We ran r2SCAN, harmonic on KTaO3 [Pm-3m] and found that its r2SCAN wavenumber of the lowest Γ-point optical phonon (negative when imaginary) is -20 cm⁻¹, its frequency of the top phonon branch at Γ at the r2SCAN level, ignoring LO-TO splitting is 531 cm⁻¹, its min. cell-doubling phonon freq. (r2SCAN, imaginary as negative) is 42 cm⁻¹, its softest unstable phonon frequency calculated with the r2SCAN functional (negative, or 0 if there is none) is -20 cm⁻¹ and its highest phonon frequency calculated with r2SCAN is 929 cm⁻¹. Measurements on KTaO3 (Pm-3m) find a highest zone-centre phonon of 838 cm⁻¹ (cubic perovskite, 295 K, infrared reflectance).

We ran r2SCAN, harmonic on Sr$_3$Sc$_4$O$_9$ [R3] and found that its r2SCAN wavenumber of the lowest Γ-point optical phonon (negative when imaginary) is 41 cm⁻¹, its frequency of the top phonon branch at Γ at the r2SCAN level, ignoring LO-TO splitting is 732 cm⁻¹, its min. cell-doubling phonon freq. (r2SCAN, imaginary as negative) is -16 cm⁻¹, its softest unstable phonon frequency calculated with the r2SCAN functional (negative, or 0 if there is none) is -16 cm⁻¹ and its highest phonon frequency calculated with r2SCAN is 732 cm⁻¹.

We ran r2SCAN+rVV10, harmonic on Ba$_3$Zn$_4$ [Immm] and found that its r2SCAN wavenumber of the lowest Γ-point optical phonon (negative when imaginary) is 39 cm⁻¹, its frequency of the top phonon branch at Γ at the r2SCAN level, ignoring LO-TO splitting is 142 cm⁻¹, its min. cell-doubling phonon freq. (r2SCAN, imaginary as negative) is 18 cm⁻¹, its softest unstable phonon frequency calculated with the r2SCAN functional (negative, or 0 if there is none) is 0 cm⁻¹, its highest phonon frequency calculated with r2SCAN is 142 cm⁻¹ and its average phonon frequency (r2SCAN) is 83 cm⁻¹.

We ran r2SCAN, harmonic on Sc$_2$MgSi$_2$ [P4/mbm] and found that its r2SCAN wavenumber of the lowest Γ-point optical phonon (negative when imaginary) is 155 cm⁻¹, its frequency of the top phonon branch at Γ at the r2SCAN level, ignoring LO-TO splitting is 447 cm⁻¹, its min. cell-doubling phonon freq. (r2SCAN, imaginary as negative) is 104 cm⁻¹, its softest unstable phonon frequency calculated with the r2SCAN functional (negative, or 0 if there is none) is 0 cm⁻¹, its highest phonon frequency calculated with r2SCAN is 447 cm⁻¹ and its average phonon frequency (r2SCAN) is 240 cm⁻¹.

When TlLaTe$_4$ [P4/nbm] is calculated with r2SCAN+rVV10, harmonic, the r2SCAN wavenumber of the lowest Γ-point optical phonon (negative when imaginary) is 9 cm⁻¹, the frequency of the top phonon branch at Γ at the r2SCAN level, ignoring LO-TO splitting is 182 cm⁻¹, the min. cell-doubling phonon freq. (r2SCAN, imaginary as negative) is 24 cm⁻¹, the softest unstable phonon frequency calculated with the r2SCAN functional (negative, or 0 if there is none) is 0 cm⁻¹, the highest phonon frequency calculated with r2SCAN is 182 cm⁻¹ and the average phonon frequency (r2SCAN) is 85 cm⁻¹.

We ran r2SCAN, harmonic on MoGaGe [P3$_2$12] (at: A) and found that its r2SCAN wavenumber of the lowest Γ-point optical phonon (negative when imaginary) is 96 cm⁻¹, its frequency of the top phonon branch at Γ at the r2SCAN level, ignoring LO-TO splitting is 268 cm⁻¹, its min. cell-doubling phonon freq. (r2SCAN, imaginary as negative) is 64 cm⁻¹, its softest unstable phonon frequency calculated with the r2SCAN functional (negative, or 0 if there is none) is 0 cm⁻¹, its highest phonon frequency calculated with r2SCAN is 289 cm⁻¹ and its average phonon frequency (r2SCAN) is 182 cm⁻¹.

When perovskite CaHfO$_3$ is calculated with r2SCAN, harmonic, the r2SCAN wavenumber of the lowest Γ-point optical phonon (negative when imaginary) is 86 cm⁻¹, the frequency of the top phonon branch at Γ at the r2SCAN level, ignoring LO-TO splitting is 794 cm⁻¹, the min. cell-doubling phonon freq. (r2SCAN, imaginary as negative) is 66 cm⁻¹, the softest unstable phonon frequency calculated with the r2SCAN functional (negative, or 0 if there is none) is 0 cm⁻¹, the highest phonon frequency calculated with r2SCAN is 794 cm⁻¹ and the average phonon frequency (r2SCAN) is 323 cm⁻¹.

When Sc$_3$Mg$_2$Pd$_3$ [P6$_3$/mcm] is calculated with r2SCAN, harmonic, the r2SCAN wavenumber of the lowest Γ-point optical phonon (negative when imaginary) is 46 cm⁻¹, the frequency of the top phonon branch at Γ at the r2SCAN level, ignoring LO-TO splitting is 395 cm⁻¹, the min. cell-doubling phonon freq. (r2SCAN, imaginary as negative) is 48 cm⁻¹, the softest unstable phonon frequency calculated with the r2SCAN functional (negative, or 0 if there is none) is 0 cm⁻¹, the highest phonon frequency calculated with r2SCAN is 396 cm⁻¹ and the average phonon frequency (r2SCAN) is 159 cm⁻¹.

We ran r2SCAN, harmonic on WSi [P4/nmm] and found that its r2SCAN wavenumber of the lowest Γ-point optical phonon (negative when imaginary) is 176 cm⁻¹, its frequency of the top phonon branch at Γ at the r2SCAN level, ignoring LO-TO splitting is 392 cm⁻¹, its min. cell-doubling phonon freq. (r2SCAN, imaginary as negative) is 108 cm⁻¹, its softest unstable phonon frequency calculated with the r2SCAN functional (negative, or 0 if there is none) is 0 cm⁻¹, its highest phonon frequency calculated with r2SCAN is 412 cm⁻¹ and its average phonon frequency (r2SCAN) is 249 cm⁻¹.

We ran r2SCAN+rVV10, harmonic on RaAg$_2$GeS$_4$ [I222] (element: Ge) and found that its r2SCAN wavenumber of the lowest Γ-point optical phonon (negative when imaginary) is 42 cm⁻¹, its frequency of the top phonon branch at Γ at the r2SCAN level, ignoring LO-TO splitting is 387 cm⁻¹, its min. cell-doubling phonon freq. (r2SCAN, imaginary as negative) is 31 cm⁻¹, its softest unstable phonon frequency calculated with the r2SCAN functional (negative, or 0 if there is none) is 0 cm⁻¹, its highest phonon frequency calculated with r2SCAN is 406 cm⁻¹ and its average phonon frequency (r2SCAN) is 170 cm⁻¹.

When ThTaN$_3$ [Pnma] is calculated with r2SCAN, harmonic, the r2SCAN wavenumber of the lowest Γ-point optical phonon (negative when imaginary) is -106 cm⁻¹, the frequency of the top phonon branch at Γ at the r2SCAN level, ignoring LO-TO splitting is 882 cm⁻¹, the min. cell-doubling phonon freq. (r2SCAN, imaginary as negative) is -45 cm⁻¹, the softest unstable phonon frequency calculated with the r2SCAN functional (negative, or 0 if there is none) is -106 cm⁻¹ and the highest phonon frequency calculated with r2SCAN is 882 cm⁻¹.

When perovskite KZnF$_3$ (element: F) is calculated with r2SCAN, harmonic, the r2SCAN wavenumber of the lowest Γ-point optical phonon (negative when imaginary) is 132 cm⁻¹, the frequency of the top phonon branch at Γ at the r2SCAN level, ignoring LO-TO splitting is 425 cm⁻¹, the min. cell-doubling phonon freq. (r2SCAN, imaginary as negative) is 62 cm⁻¹, the softest unstable phonon frequency calculated with the r2SCAN functional (negative, or 0 if there is none) is 0 cm⁻¹, the highest phonon frequency calculated with r2SCAN is 535 cm⁻¹ and the average phonon frequency (r2SCAN) is 215 cm⁻¹. Experimentally, KZnF3 (Pm-3m) has a highest zone-centre phonon of 408 cm⁻¹ (at room temperature, by infrared reflectivity, on a single crystal).